Formula; Symmetry; System; expt.; Theory; Result
Bi2TeO6; Cmce; +1% [010] uniaxial strain; -; r2SCAN meta-GGA; "lattice parameter a 5.377 Å; unit-cell parameter b 16.81 Å; c-axis length 5.372 Å; volumetric mass density 8.777 g/cm3; nearest-neighbor distance averaged over all atoms 2.056 Å; minimum distance from Te to its nearest neighbors 1.874 Å"
Ag6AsPS6; R3; under an applied pressure of 0.5 GPa; -; r2SCAN meta-GGA; "lattice parameter a 10.58 Å; c-axis length 9.133 Å; volumetric mass density 5.319 g/cm3; nearest-neighbor distance averaged over all atoms 2.306 Å; minimum distance from As to its nearest neighbors 2.281 Å; longest As–X distance (X = first-shell neighbor) 2.281 Å"
In4PAsSb2; Aem2; under an applied pressure of 1.5 GPa; -; r2SCAN meta-GGA; "lattice parameter a 8.824 Å; unit-cell parameter b 8.800 Å; c-axis length 12.39 Å; volumetric mass density 5.582 g/cm3; nearest-neighbor distance averaged over all atoms 2.632 Å; minimum distance from As to its nearest neighbors 2.618 Å"
B3 beryllium selenide; -; -3% (111) biaxial strain; "unstrained BeSe (F-43m): a = 5.137 Å; unstrained BeSe (zincblende, F-43m): density = 4.32 g/cm³ (calculated (X-ray) density)"; HSE06 hybrid DFT; "lattice parameter a 5.062 Å; volumetric mass density 4.512 g/cm3; nearest-neighbor distance averaged over all atoms 2.181 Å; minimum distance from Be to its nearest neighbors 2.181 Å; longest Be–X distance (X = first-shell neighbor) 2.224 Å; strain component in the direction normal to (111) 1.176 %"